Calculated properties

Q: What does PBEsol give for a substitutional gallium impurity at the aluminum site (site 2 of 2) in InAlAs2 (R3m) (1 out of 8)?
A: The a-axis lattice constant is 4.160 angstrom, the unit cell dimension c is 40.80 angstrom, the mean dopant-site bond length (CN = 4) is 2.504 angstrom and the change in average atomic volume is -0.052 %.

Task: estimate the PBEsol result for MnNiP (P-62m).
Answer: a-axis lattice constant 5.779 angstrom and unit cell dimension c 3.401 angstrom

Task: estimate the r2SCAN result for Li substituting for Zn in Mg3Zn2CdO6 (P31m) (1 in 6).
Answer: a-axis lattice constant 5.722 angstrom, unit cell dimension c 5.231 angstrom, mean dopant-site bond length (CN = 4) 1.963 angstrom and change in average atomic volume -0.938 %

Q: What does PBE give for a substitutional cobalt impurity at the nickel site in TiNiSi2 (P4/mmm) (1 out of 8)?
A: The a-axis lattice constant is 3.807 angstrom, the unit cell dimension c is 3.539 angstrom, the mean dopant-site bond length (CN = 12) is 2.608 angstrom and the change in average atomic volume is -0.160 %.

Experimentally, SnP (P-3m1) has a = 4.392, c = 6.04 Å (hexagonal).
Task: estimate the PBE result for SnP (P-3m1).
Answer: a-axis lattice constant 4.162 angstrom and unit cell dimension c 6.952 angstrom

Q: What does PBE give for WMoCo6 (P-6m2)?
A: The a-axis lattice constant is 5.103 angstrom and the unit cell dimension c is 4.087 angstrom.

Experiment gives AuSe (C2/m) a = 8.363 Å (powder X-ray diffraction, on the paper's own axes).
Q: What does PBEsol give for AuSe (C2/m)?
A: The a-axis lattice constant is 7.747 angstrom, the cell parameter along the b axis is 3.733 angstrom, the unit cell dimension c is 6.471 angstrom, the ρ is 10.42 g/cm³, the mean nearest-neighbour distance is 2.466 angstrom and the β (conventional cell) is 109.9 degrees.

Task: estimate the PBE result for Sc4In3N7 (C2/m).
Answer: a-axis lattice constant 10.30 angstrom, cell parameter along the b axis 4.598 angstrom and unit cell dimension c 7.271 angstrom

Task: estimate the PBEsol result for a substitutional germanium impurity at the phosphorus site (site 1 of 2) in Al2PAs (R3m) (1 out of 8).
Answer: a-axis lattice constant 3.947 angstrom, unit cell dimension c 38.94 angstrom, mean dopant-site bond length (CN = 4) 2.457 angstrom and change in average atomic volume 1.006 %

Q: What does LDA give for a substitutional boron impurity at the silicon site (site 2 of 2) in α-Si3N4 (P31c) (1 out of 12)?
A: The a-axis lattice constant is 7.676 angstrom, the unit cell dimension c is 5.528 angstrom, the mean dopant-site bond length (CN = 4) is 1.590 angstrom and the change in average atomic volume is -2.780 %.

Q: What does PBEsol give for a substitutional nitrogen impurity at the carbon site (site 3 of 5) in 15R-SiC (1 out of 20)?
A: The a-axis lattice constant is 3.078 angstrom, the unit cell dimension c is 37.66 angstrom, the mean dopant-site bond length (CN = 4) is 1.914 angstrom and the change in average atomic volume is -0.513 %.

Task: estimate the PBEsol result for a substitutional indium impurity at the tin site (site 2 of 2) in Sn2GeSiO8 (Cmm2) (1 out of 8).
Answer: a-axis lattice constant 6.397 angstrom, cell parameter along the b axis 6.447 angstrom, unit cell dimension c 6.037 angstrom, mean dopant-site bond length (CN = 6) 2.114 angstrom and change in average atomic volume 0.572 %

Task: estimate the PBEsol result for GeSc2Se2Te2 (Imm2).
Answer: a-axis lattice constant 5.602 angstrom, cell parameter along the b axis 5.690 angstrom, unit cell dimension c 11.14 angstrom, ρ 5.385 g/cm³, mean nearest-neighbour distance 2.693 angstrom and closest atom–atom distance 2.605 angstrom

Q: What does PBEsol give for Pb3S2Se (P-3m1)?
A: The a-axis lattice constant is 4.220 angstrom and the unit cell dimension c is 10.33 angstrom.

Q: What does r2SCAN give for a substitutional silicon impurity at the arsenic site in NbAs (I4_1md) (1 out of 18)?
A: The a-axis lattice constant is 3.454 angstrom, the unit cell dimension c is 11.76 angstrom, the mean dopant-site bond length (CN = 6) is 2.609 angstrom and the change in average atomic volume is -0.187 %.

Task: estimate the PBE result for ScIn2GaN4 (Cmmm).
Answer: a-axis lattice constant 6.460 angstrom, cell parameter along the b axis 12.93 angstrom, unit cell dimension c 4.600 angstrom and ρ 6.919 g/cm³

Task: estimate the PBE result for NbW2Mo2 (Cm).
Answer: a-axis lattice constant 13.16 angstrom, cell parameter along the b axis 4.518 angstrom, unit cell dimension c 2.767 angstrom, ρ 13.31 g/cm³, mean nearest-neighbour distance 2.736 angstrom and β (conventional cell) 98.01 degrees

Q: What does PBE give for GaAl5N6 (P3m1)?
A: The a-axis lattice constant is 3.143 angstrom and the unit cell dimension c is 15.18 angstrom.

Experimentally, Al2S3 (P61) has a = 6.491, c = 17.169 Å.
Q: What does PBE give for alpha-Al2S3 (P6_1)?
A: The a-axis lattice constant is 6.625 angstrom and the unit cell dimension c is 17.32 angstrom.

Task: estimate the PBEsol result for Ni2AuAlSb2 (R3m).
Answer: a-axis lattice constant 4.160 angstrom and unit cell dimension c 21.04 angstrom

Q: What does PBEsol give for Ga substituting for Ge in SiGeO4 (Cmmm) (under -2.25% of biaxial strain in the (001) plane ({001} on the underlying tetragonal axes), 25% Ga)?
A: The a-axis lattice constant is 5.926 angstrom, the cell parameter along the b axis is 5.991 angstrom, the unit cell dimension c is 2.837 angstrom, the mean dopant-site bond length (CN = 6) is 1.910 angstrom and the change in average atomic volume is 0.435 %.

Q: What does PBE+D3(BJ) give for a substitutional chlorine impurity at the sulfur site (site 4 of 4) in ZrTi2SnS8 (C2/m) (12.5% Cl doping)?
A: The a-axis lattice constant is 23.49 angstrom, the cell parameter along the b axis is 3.485 angstrom, the unit cell dimension c is 6.239 angstrom, the mean dopant-site bond length (CN = 3) is 2.676 angstrom and the change in average atomic volume is 1.658 %.

Measurements on MgSe (Fm-3m) find a = 5.45 Å (rock-salt, 298 K) and a density of 4.21 g/cm³ (rock salt).
Q: What does PBE give for rock-salt MgSe (Fm-3m)?
A: The a-axis lattice constant is 5.508 angstrom, the ρ is 4.105 g/cm³, the mean nearest-neighbour distance is 2.754 angstrom and the average distance from Mg to its 6 nearest neighbors is 2.754 angstrom.

Task: estimate the PBE+D3(BJ) result for a substitutional phosphorus impurity at the tellurium site (6-fold site) in pilsenite (Bi4Te3) (8.33% P doping).
Answer: a-axis lattice constant 4.396 angstrom, mean dopant-site bond length (CN = 6) 3.016 angstrom and change in average atomic volume -2.470 %